First-principles data

1. Y6Rh5Ga (space group Immm), (001) surface, 21.7 Å film: PBEsol E$_{vac}$ − E$_F$ 3.39 eV
2. AlAu$_4$Ba$_2$Ge$_3$ (space group P$\bar{4}$m2): WC (remark: doubtful: it includes the strain energy of another functional's geometry) formation energy per atom -0.58 eV atom⁻¹
3. TiCdNa$_2$O$_4$ (space group I$\bar{4}$), point defect $\mathrm{Pb_{Na}}$ (site 2 of 2), 25% Pb-doped: LDA calculated max. energy gap near E$_F$ 2.296 eV, calculated HOMO-LUMO gap 0.000 eV
4. AlPtLaSi$_2$ (space group I4mm), point defect $\mathrm{La_{i}}$ (q = 0), 45 atoms per supercell, pure elements as reference: HSE06 (remark: doubtful: it includes the strain energy of another functional's geometry) defect formation energy 4.45 eV
5. Fe$_2$YBSi (100) surface (space group I4mm), 3.7-Å-thick slab: r2SCAN average nearest-neighbor distance 2.175 angstrom, slab thickness between the outermost nuclei 2.141 angstrom, minimum interatomic distance 2.027 angstrom
6. Ga$_2$SnO$_4$ (space group Ama2), point defect $\mathrm{He_{i}}$ (q = 0), 42 atoms per supercell, pure elements as reference: r²SCAN+D3(BJ)-ATM defect formation energy 0.28 eV
7. In4AsSb3 (space group C2/m): PET-OMat-S (machine-learned potential) minimum optical phonon frequency ω$_{min}$ at the Γ point (imaginary modes negative) 37.26 cm⁻¹
8. Sn$_6$Pt$_2$SrBa (space group Amm2): r2SCAN transverse acoustic velocity v$_T$ in polycrystalline form 1.740 km s⁻¹, Debye characteristic temperature from elastic data 194.5 K
9. Ta$_4$Mg$_5$ (space group I4/mmm): optB88-vdW (remark: doubtful: it includes the strain energy of another functional's geometry) formation energy per atom 0.16 eV atom⁻¹
10. Ti$_4$SiBi$_2$ (space group I4/mcm): MACE-MPA-0 (machine-learned potential) K$_0$ 96 GPa
11. τ-MnAl (space group P4/mmm), Bi substituting for Mn, 1 in 16: TM (remark: doubtful: it includes the strain energy of another functional's geometry) substitutional energy 3.45 eV
12. ZnNiPtHf (space group F$\bar{4}$3m), point defect $\mathrm{V_{Pt}}$ (q = 0), 32-atom host supercell: HSE06 density of states within about 0.4 eV of the Fermi energy 0.453 states/eV per atom
13. Al$_2$CuCr (space group P4/mmm), point defect $\mathrm{Ni_{Cr}}$, sublattice concentration 1/8: HSE06 density of states within about 0.4 eV of the Fermi energy 0.294 states/eV per atom, spin polarisation in the vicinity of the Fermi level -5.22 %, net magnetic moment of the simulation cell (spin only) 24.38 μB, maximum local spin moment 3.624 μB
14. Mn$_4$MoV (space group F$\bar{4}$3m), point defect $\mathrm{Ti_{Mn}}$, sublattice concentration 1/16: HSE06 density of states within about 0.4 eV of the Fermi energy 0.767 states/eV per atom
15. MnSr$_2$O$_3$Cl (100) surface (space group P4/nmm), 5.8-Å-thick slab: r2SCAN average nearest-neighbor distance 2.223 angstrom, slab thickness between the outermost nuclei 4.171 angstrom, minimum interatomic distance 1.847 angstrom
16. ZnAuNb$_4$C$_2$ (space group P$\bar{6}$m2), point defect $\mathrm{V_{Zn}}$ (q = 0), 32-atom host supercell: BLYP density of states within about 0.4 eV of the Fermi energy 0.574 states/eV per atom
17. SrMgPt2Sn (space group I-4m2), neutral Mg-on-Pt antisite, 25-atom cell: HSE06 density of states within about 0.4 eV of the Fermi energy 0.389 states/eV per atom
18. Al$_2$In$_4$P$_5$As (space group Cm): r2SCAN calculated max. energy gap near E$_F$ 1.609 eV, calculated HOMO-LUMO gap 1.609 eV
19. δ-SnAu (space group P6$_3$/mmc), point defect $\mathrm{Fe_{Au}}$, sublattice concentration 1/16: PBEsol+DMFT largest long-lived d-shell local moment in the paramagnetic state 2.046 μB, maximum instantaneous local moment of a d shell 2.363 μB
20. In$_2$PAs (100) surface (space group Pca2$_1$), 10.9-Å-thick slab: r2SCAN CBM depth below vacuum 4.35 eV
21. Fe$_3$O$_4$ (space group Fd$\bar{3}$m), point defect $\mathrm{Zr_{Fe}}$ (4-fold site), 4.17% Zr-doped: r2SCAN (remark: doubtful) density of states within about 0.4 eV of the Fermi energy 0.496 states/eV per atom, spin polarisation in the vicinity of the Fermi level -99.97 %, net magnetic moment of the simulation cell (spin only) 106 μB, maximum local spin moment 3.938 μB
22. SnPdBaSi$_2$ (space group I4mm), point defect $\mathrm{Au_{Pd}}$, sublattice concentration 1/5: HSE06 density of states within about 0.4 eV of the Fermi energy 0.283 states/eV per atom
23. Cs$_2$GeCl$_4$Br$_2$ (101) surface (space group I4/mmm), 11.9-Å-thick slab: HSE06 calculated energy gap 3.18 eV
24. GaInLi$_2$Te$_4$ (space group I$\bar{4}$): HSE06 calculated max. energy gap near E$_F$ 2.447 eV, calculated HOMO-LUMO gap 2.447 eV
25. GeO$_2$ (100) surface (space group Pnma), 9.7-Å-thick slab: TASK calculated lowest direct band-gap energy E$_{dir}$ 4.373 eV [measured: bulk GeO2 (rutile, P42/mnm): band gap = 4.6 eV (single crystal, spectroscopic ellipsometry)]
26. IrSbP (001) surface (space group P2$_1$/c), 8.6-Å-thick slab: PBEsol surface energy per unit area 1.42 J/m^2
27. Sc$_2$AsSb (space group R$\bar{3}$m): r2SCAN lattice constant a 4.000 angstrom, lattice constant c 19.88 angstrom
28. NbSn2S6 (space group C2/m), sheet, 2 layers: HISS (remark: doubtful) E$_{vac}$ − E$_F$ 5.89 eV
29. SnPbMgSe$_3$ (11$\bar{2}$0) surface (space group P3m1), 6.2-Å-thick slab: r2SCAN calculated energy gap 0.64 eV
30. Au$_3$Ni$_3$Te$_8$ (space group R$\bar{3}$m), point defect $\mathrm{As_{Au}}$ (4-fold site), sublattice concentration 1/6: PET-OMat-S (machine-learned potential) substitutional energy 0.60 eV
31. Ba2Pt5Ga4 (space group Fmmm), neutral Pt vacancy (site 2 of 3), 33-atom cell: r2SCAN (remark: doubtful: the result may have an error that comes from the set-up or the analysis) average nearest-neighbor outward relaxation at the defect site -0.016 angstrom
32. Zr4Rh3Co (space group Pm): r2SCAN atomic volume 17.6 Å^3/atom